Calculated properties

Within HSE, Zr4CN in No. 65 (under biaxial strain of +2% in the (010) plane) (remark: without LO-TO splitting) is found to have a highest optical phonon frequency at Γ of 603 cm⁻¹.
MgCdPbZnSe4 in I-4 (+1% uniaxial strain along [110]) was studied in GGA-PBEsol, where its average volume per atom equals 28.2 Å³/atom.
Within PET-OMAD-S (machine-learned potential), CdBr3 in No. 5 is found to have an average volume per atom of 36.2 Å³/atom.
Co2PdPt5 in No. 139 was studied in HISS, where its density of states within about 0.2 eV of the Fermi energy equals 0.440 states/eV per atom, its spin polarization around the Fermi energy equals -23.05 % and its max. atomic spin moment m_s equals 2.575 μB.
Ba2Ir2CoRhB4 in C222 was studied in GGA-PBEsol (remark: without LO-TO splitting), where its highest optical phonon frequency at Γ equals 730 cm⁻¹.
Within LDA, KHI2 in R-3m is found to have an average electron effective mass of 0.39 m_0.
ZrTaSe2Te2 in No. 156 was studied in rVV10, where its min. optical phonon freq. at Γ (imag. as negative) equals 23.49 cm⁻¹.
TaPt in No. 129 (+3% biaxial strain parallel to (100), zero out-of-plane strain) was studied in r²SCAN, where its average nearest-neighbor distance ⟨d_NN⟩ equals 2.725 Å, its min. Ta–1NN distance equals 2.725 Å and its distance from Ta to its farthest first-shell neighbor equals 3.446 Å.
Within GFN1-xTB (tight binding), HgPb3Se3Te in No. 160 (P = 4 GPa) is found to have an average volume per atom of 23.6 Å³/atom.
ZnCd2Al2Te6 in No. 1 was studied in HISS, where its calculated lowest direct band-gap energy E_dir equals 2.576 eV.
MgRhF6 in No. 148 was studied in HISS, where its max. atomic spin moment m_s equals 0.716 μB.
CaAl2As2 in No. 166 was studied in GGA-PBEsol, where its Voigt–Reuss–Hill shear modulus equals 39.24 GPa, its VRH Young's modulus equals 97.16 GPa, its elastic stiffness c11 equals 124.7 GPa, its elastic stiffness c12 equals 30.53 GPa, its elastic stiffness c13 equals 34.86 GPa and its elastic stiffness c33 equals 107.4 GPa.
Within GGA-PBEsol, TiSn3C4 in No. 160 is found to have a calculated lowest direct band-gap energy E_dir of 1.635 eV.
Within HSE, BaMg4Ge2Si in No. 123 is found to have a formation energy of -0.41 eV atom⁻¹.
Within MACE-MPA-0 (machine-learned potential), TaV2C2 in No. 166 (lattice fixed to that of HfV2C2) (remark: without LO-TO splitting) is found to have a highest optical phonon frequency at Γ of 521 cm⁻¹.
Na2CdSe2 in No. 156 was studied in GGA-PBEsol, where its elastic stiffness c13 equals 17.53 GPa, its elastic stiffness c33 equals 34.19 GPa, its elastic stiffness c44 equals 14.79 GPa, its ν_H equals 0.291, its longitudinal sound velocity v_l (polycrystalline) equals 3.367 km/s and its polycrystalline shear wave velocity equals 1.828 km/s.
TiHf2S4Se2 in No. 164 was studied in vdW-DF-cx (remark: doubtful: it includes the strain energy of another functional's geometry), where its formation energy equals -1.61 eV atom⁻¹.
AgCuHgSnTe4 in No. 82 was studied in r2SCAN+rVV10+SOC, where its formation energy equals -0.16 eV atom⁻¹.
Within HSE, Hf2ZrCN2 in No. 107 is found to have a density of states within about 0.2 eV of the Fermi energy of 0.200 states/eV per atom.
Zn3Al2Se6 in No. 146 was studied in GGA-PBEsol, where its direction-averaged hole mass m_h (harmonic mean) equals 0.812 m_0, its Voigt–Reuss–Hill shear modulus equals 24.25 GPa, its VRH Young's modulus equals 61.58 GPa, its elastic stiffness c11 equals 74.04 GPa, its elastic stiffness c12 equals 29.60 GPa and its elastic stiffness c13 equals 23.40 GPa.
Within optPBE-vdW, SrIrCoSi2 in No. 119 is found to have a calculated bandgap of 0.00 eV.
Within r²SCAN, Zn5Cu4 in No. 139 (P = 16 GPa) is found to have an average volume per atom of 11.4 Å³/atom.
Within GGA-PBEsol, PbBi2TiO6 in No. 146 is found to have a Debye temperature Θ_D from the average sound velocity of 183.4 K.
Experimentally, HfO2 (phase not stated) has a smallest direct gap of 5.9 eV. orthorhombic-I hafnium dioxide in No. 61 was studied in GGA-PBEsol, where its calculated lowest direct band-gap energy E_dir equals 4.383 eV.
Within r²SCAN, NaCdIrH6 in No. 216 (P = 7.5 GPa) is found to have an average volume per atom of 8.4 Å³/atom.
Within r²SCAN, ordered Li3As0.5P0.5 in No. 187 is found to have a calculated bandgap of 1.01 eV.
AlTeSe in No. 1 was studied in GGA-PBEsol, where its min. optical phonon freq. at Γ (imag. as negative) equals 57.66 cm⁻¹.
Within SCAN+rVV10, CaIrSn in P4/nmm (at 6 GPa) is found to have a density of states within about 0.2 eV of the Fermi energy of 0.435 states/eV per atom.
In the lab, unstrained Ba2BiSbO6 (R-3) shows a = 6.059, c = 14.781 Å (diffraction). rhombohedral double perovskite Ba2BiSbO6 (under biaxial strain of -1% in the (0001) plane) was studied in r²SCAN, where its cell parameter a equals 6.019 Å, its unit-cell parameter c equals 14.88 Å, its crystallographic density D_x equals 7.484 g/cc, its average nearest-neighbor distance ⟨d_NN⟩ equals 2.177 Å and its strain component in the direction normal to (0001) equals 1.008 %.
Within PET-OMat-S (machine-learned potential), Na2LaSbTe4 in P2/m is found to have a bulk modulus B_0 of 27 GPa.
VCu in No. 51 was studied in vdW-DF, where its density of states within about 0.2 eV of the Fermi energy equals 0.871 states/eV per atom and its average v_F equals 3.163 10⁵ m/s.
Within HSE, ordered La2Ga2Se0.5S0.5 in No. 12 is found to have an average volume per atom of 25.2 Å³/atom.